{"formula": "BiIn3Se6", "sg": "Pm, No. 6", "case": "on the lattice of BiSb3Se6", "xc": "HSE06+D3(BJ)", "theoretical direct band gap [eV]": 1.649}
{"formula": "TiSi4C5", "sg": "Imm2, No. 44", "xc": "HSE06", "theoretical direct band gap [eV]": 2.068}
{"formula": "boron sulfide", "sg": "Cmc2_1, No. 36", "case": "+1% uniaxial strain along [100]", "xc": "HSE12s", "theoretical direct band gap [eV]": 3.179}
{"formula": "K2AuCuTe2", "sg": "C2/m", "xc": "HSE06", "theoretical direct band gap [eV]": 2.266}
{"formula": "AgLi2LaP2", "sg": "P-3m1, No. 164", "xc": "LDA (VWN)", "theoretical direct band gap [eV]": 0.372}
{"formula": "Rb2O", "sg": "P42/mnm", "xc": "HSE06", "theoretical direct band gap [eV]": 1.494}
{"formula": "niobium nitride", "sg": "I4_1md, No. 109", "case": "+2.4% biaxial strain in the (001) plane, other dimensions held", "xc": "HSE06", "theoretical direct band gap [eV]": 1.054}
{"formula": "wurtz-stannite copper zinc silicon sulfide", "case": "+1.5% biaxial strain in the (001) plane", "measured": "unstrained Cu2ZnSiS4 (wurtz-stannite, Pmn21): smallest direct gap 3.32 eV (300 K)", "xc": "HSE06", "theoretical direct band gap [eV]": 2.571}
{"formula": "B20 RuGe", "sg": "P213", "case": "+2% uniaxial strain along [111], other dimensions held", "measured": "unstrained RuGe (B20 cubic, P213): band gap 0.15 eV (ceramic, electrical resistivity)", "xc": "HSE06", "remark": "doubtful", "theoretical direct band gap [eV]": 0.648}
{"formula": "Rb2In2SiGe3O12", "sg": "P1, No. 1", "case": "on the lattice of K2In2SiGe3O12", "xc": "r2SCAN", "theoretical direct band gap [eV]": 3.588}
{"formula": "CaY4Se7", "sg": "Cm, No. 8", "xc": "r2SCAN", "theoretical direct band gap [eV]": 1.584}
{"formula": "BiGaO3", "sg": "R3c, No. 161", "xc": "evGW@r2SCAN", "theoretical direct band gap [eV]": 4.658}
{"formula": "KTlInTaSe4", "sg": "I222", "xc": "DD-r2SCANH", "theoretical direct band gap [eV]": 2.931}
{"formula": "MgCd2Be2Te5", "sg": "I-4m2", "case": "+1.12% shear strain between [001] and [110]", "xc": "r2SCAN0", "theoretical direct band gap [eV]": 3.398}
{"formula": "Na2CaHfTe4", "sg": "P2/m, No. 10", "case": "-1.6% biaxial strain in the (001) plane", "xc": "HSE06", "theoretical direct band gap [eV]": 0.746, "strain energy per atom [meV/atom]": 3.460, "⟨σ_∥⟩ (tension positive) [GPa]": -1.154}
{"formula": "zinc-blende CdS", "sg": "F-43m", "case": "-0.5% biaxial strain in the (110) plane", "measured": "unstrained CdS (sphalerite, F-43m): band gap 2.42 eV (298 K)", "xc": "HSE06", "theoretical direct band gap [eV]": 1.895}
{"formula": "MgCd4S2Te3", "sg": "R3m, No. 160", "xc": "HSE06", "theoretical direct band gap [eV]": 0.964}
{"formula": "CdC2N2Se2", "sg": "C2/c", "xc": "evGW0@r2SCAN", "theoretical direct band gap [eV]": 4.561}
{"formula": "MgZn3Te4", "sg": "P-4m2", "measured": "MgZn3Te4 (alloy, F-43m): band gap 2.4 eV (UV-vis-NIR transmittance)", "xc": "HSE06", "theoretical direct band gap [eV]": 2.402}
{"formula": "Cs2KAt3", "sg": "P-3m1, No. 164", "xc": "HSE06", "theoretical direct band gap [eV]": 3.949}
{"formula": "ordered In0.25Ga0.75P", "sg": "Pm, No. 6", "case": "at 1.5 GPa", "xc": "r2SCAN+D3(BJ)-ATM", "theoretical direct band gap [eV]": 1.496}
{"formula": "cuprous aluminum tetrachloride", "sg": "I-4, No. 82", "measured": "CuAlCl4 (P-42c): optical gap 4.39 eV (powder, diffuse reflectance)", "xc": "HSE06", "theoretical direct band gap [eV]": 4.692}
{"formula": "monoclinic barium carbonate", "case": "at 12 GPa", "xc": "LC-ωPBE+SOC", "theoretical direct band gap [eV]": 12.56}
{"formula": "ordered Si0.5Ge0.5", "sg": "P6_3mc, No. 186", "xc": "GW (G0W0 from HSE06)", "theoretical direct band gap [eV]": 1.612}
{"formula": "KNaTl2Cl4", "sg": "P2/m, No. 10", "xc": "WC", "theoretical direct band gap [eV]": 3.304}
{"formula": "Sr4HfGe3O12", "sg": "P-1, No. 2", "case": "on the lattice of Ca4HfGe3O12", "xc": "evGW0@r2SCAN", "theoretical direct band gap [eV]": 5.657}
{"formula": "monoclinic copper germanium sulfide", "case": "-0.75% biaxial strain in the (001) plane", "measured": "unstrained Cu2GeS3 (Cc): band gap 1.65 eV (powder, 295 K, quantum-efficiency edge)", "xc": "HISS", "theoretical direct band gap [eV]": 2.022, "strain energy per atom [meV/atom]": 1.082, "⟨σ_∥⟩ (tension positive) [GPa]": -1.238}
{"formula": "Sr3AsSb", "sg": "Pmmn, No. 59", "case": "on the lattice of Sr3AsBi", "xc": "evGW@r2SCAN", "theoretical direct band gap [eV]": 1.431}
{"formula": "In2Al2AsSb3", "sg": "P-4m2, No. 115", "xc": "HSE06", "theoretical direct band gap [eV]": 0.970}
{"formula": "MgHg2ZnTe4", "sg": "R3m, No. 160", "xc": "HISS", "theoretical direct band gap [eV]": 1.265, "hole effective mass (harmonic mean over directions) [m_0]": 0.190, "G_Hill [GPa]": 17.67, "E_VRH [GPa]": 46.82, "C11 [GPa]": 72.59, "C12 [GPa]": 32.48}
{"formula": "lutetium pyrosilicate", "sg": "P2_1/c, No. 14", "measured": "Lu2Si2O7 (C2/m): optical gap 7.15 eV (10 K, exciton peak in synchrotron VUV luminescence excitation)", "xc": "HSE06", "theoretical direct band gap [eV]": 6.710}
{"formula": "ordered Ga0.5Al0.5N", "sg": "R3m, No. 160", "xc": "HSE06", "theoretical direct band gap [eV]": 3.878}